Computed values

## Ir1 Mg1 Mn1 Pt1 in F-43m
PBEsol+DMFT results
remark: not the ground state
largest lasting magnetic moment of any d shell in the paramagnetic regime: 3.866 Bohr magnetons
largest equal-time local magnetic moment of any d shell: 3.979 Bohr magnetons

## Al1 Ir4 Ta3 in P4/mmm
PBEsol+SOC results
average DOS within approximately ±0.2 eV of the Fermi level: 0.629 states/eV per atom

## C6H4BCl3N2Se in C2/m, P = 6 GPa
rVV10 results
mean atomic volume: 11.5 Å^3/atom
expt.: C6H4BCl3N2Se (C2/m) at ambient pressure: volume 14.43 Å³/atom (296 K, diffraction)

## Al1 Mo4 in I4/m
MS1 results
formation energy: -0.11 eV atom⁻¹

## N6 Ta1 Ti1 W4 in P-6m2
MGGAC results
average DOS within approximately ±0.4 eV of the Fermi level: 0.406 states/eV per atom

## praseodymium oxysulfide in P-3m1
r2SCAN+D4 results
max. atomic spin moment ms: 1.846 Bohr magnetons

## LaBi2O4Cl in P4/mmm, +1% biaxial strain in the (001) plane, other dimensions held
HSE results
calculated lowest direct band-gap energy E_dir: 2.649 eV
hole effective mass (harmonic mean over directions): 0.987 m₀
median energy of optical transitions: 7.396 eV
expt.: unstrained LaBi2O4Cl (P21/c): band gap 2.79 eV (powder, optical absorption edge)

## C1 Cr1 Hf1 N1 in P21/c
MACE-MPA-0 (machine-learned potential) results
formation energy: -0.78 eV atom⁻¹

## TaTi2Se6 in C2/m
r2SCAN+D3(BJ) results
crystal density: 6.157 g/cc
average nearest-neighbor distance: 2.551 Å
unit-cell edge length a: 16.17 Å
cell length b: 3.519 Å
cell length c: 7.489 Å
angle between the a and c axes of the conventional cell: 108.1 °

## Hf2Pd3Ag in P4mm
HSE03 results
calculated Eg: 0.00 eV

## Mg2 Pb1 Se4 Sn1 in Pmm2
HSE results
calculated lowest direct band-gap energy E_dir: 1.520 eV

## C2 I4 O2 Pt2 in C2/c
optB88-vdW results
mean atomic volume: 28.9 Å^3/atom

## Ag2 Al4 Co1 Ni1 in P4mm
GGA-PBEsol results
minimum optical phonon frequency ω_min at the Γ point (imaginary modes negative): 61.82 cm⁻¹

## Br1 I3 Rb2 in C2/m, at the lattice parameters of K2I3Br
TASK results
remark: doubtful
CBM effective mass: 1.37 m₀

## Cu7 W1 in Fm-3m
GFN1-xTB (tight binding) results
mean atomic volume: 14.6 Å^3/atom

## SrMgBi4O8 in Cm
rev-vdW-DF2 results
calculated Eg: 1.93 eV

## Au1 S3 Sr1 Y1 in Cmcm
WC results
calculated Eg: 1.51 eV

## Ag1 Ni2 Sc3 in P4/mmm, (100) biaxial strain, ε = +2.4%
r²SCAN results
cell length c: 10.26 Å
crystal density: 5.715 g/cc
average nearest-neighbor distance: 2.786 Å
smallest first-neighbour distance of silver: 3.016 Å
largest Ag–ligand distance in the first coordination shell: 3.538 Å
strain component in the direction normal to (100): -2.558 %

## Ne in Fm-3m
r2SCAN+D3(BJ) results
isotropic Poisson ratio (VRH): 0.270

## Au4 Cu1 Ga1 in Cmmm
r²SCAN results
unit-cell edge length a: 4.130 Å
cell length b: 11.35 Å
cell length c: 4.133 Å
crystal density: 15.80 g/cc
average nearest-neighbor distance: 2.707 Å

## chalcopyrite CuGaSe2 in I-42d, +1.6% biaxial strain in the (110) plane
GGA-PBEsol results
E_strained − E_unstrained: 4.301 meV atom⁻¹
average in-plane normal stress (+ tensile, − compressive): 2.006 GPa
median energy of optical transitions: 2.775 eV

## N4 Ti3 Zr1 in Pm-3m
PET-MAD-S 1.6 (machine-learned potential) results
mean atomic volume: 10.3 Å^3/atom

## MgRuIn in Amm2, -1.2% biaxial strain in the (001) plane
PET-MAD-S 1.6 (machine-learned potential) results
E_strained − E_unstrained: 3.399 meV atom⁻¹
average in-plane normal stress (+ tensile, − compressive): -2.710 GPa

## C4 Mo1 Si2 Zr1 in P3m1, P3m1-ordered, unlike-pair fraction 20%
HSE results
remark: doubtful: it includes the strain energy of another functional's geometry
ΔE relative to the P3m1 ordered structure (40% unlike pairs): -96.83 meV atom⁻¹